{"formula": "alpha-Bi2SeO5", "case": "biaxially strained by +1.6% in the (100) plane, cell otherwise fixed", "xc": "r2SCAN+D3(BJ)", "remark": "without LO-TO splitting", "highest optical phonon frequency at Γ [cm^-1]": 813}
{"formula": "MgAlGaSnAs4", "sg": "I-4, no. 82", "case": "pressurized to 4 GPa", "xc": "DFT (r2SCAN)", "remark": "without LO-TO splitting", "highest optical phonon frequency at Γ [cm^-1]": 359}
{"formula": "Mg4TaNbN6", "sg": "C2, no. 5", "xc": "DFT (PBEsol)", "remark": "without LO-TO splitting", "highest optical phonon frequency at Γ [cm^-1]": 791}
{"formula": "CsAuMgTe2", "sg": "Cmme, no. 67", "case": "under biaxial strain of +1.5% in the (010) plane", "xc": "SevenNet-0 (machine-learned potential)", "remark": "without LO-TO splitting", "highest optical phonon frequency at Γ [cm^-1]": 237}
{"formula": "MgVRh2", "sg": "P4/mmm, no. 123", "xc": "DFT (r2SCAN)", "remark": "without LO-TO splitting", "highest optical phonon frequency at Γ [cm^-1]": 310}
{"formula": "Y2SiSe", "sg": "P4/mmm", "xc": "DFT (r2SCAN)", "remark": "without LO-TO splitting", "highest optical phonon frequency at Γ [cm^-1]": 278}
{"formula": "CsLi2F3", "sg": "I4/mmm, no. 139", "xc": "DFT (PBEsol)", "remark": "without LO-TO splitting", "highest optical phonon frequency at Γ [cm^-1]": 427}
{"formula": "α-dilithium oxide", "case": "under uniaxial strain of +3% in the [001] direction", "observed": "unstrained Li2O (antifluorite, Fm-3m): highest zone-centre phonon 520 cm⁻¹ (powder, Raman spectroscopy)", "xc": "BEEF-vdW", "remark": "without LO-TO splitting", "highest optical phonon frequency at Γ [cm^-1]": 529}
{"formula": "BaMg2O3", "sg": "Immm, no. 71", "case": "pressurized to 8 GPa", "xc": "DFT (PBEsol)", "remark": "without LO-TO splitting", "highest optical phonon frequency at Γ [cm^-1]": 580}
{"formula": "CaGa2TiO6", "sg": "R3, no. 146", "xc": "MACE-MPA-0 (machine-learned potential)", "remark": "without LO-TO splitting", "highest optical phonon frequency at Γ [cm^-1]": 653}
{"formula": "Cd5SSe3Te", "sg": "R3m, no. 160", "case": "+2.4% axial strain along [11-20] at fixed cross-section", "xc": "Stillinger-Weber (force field)", "remark": "without LO-TO splitting", "highest optical phonon frequency at Γ [cm^-1]": 345}
{"formula": "BaSr3Ni4Si4", "sg": "I4mm, no. 107", "case": "pressurized to 3 GPa", "xc": "DFT (PBEsol)", "remark": "without LO-TO splitting", "highest optical phonon frequency at Γ [cm^-1]": 345}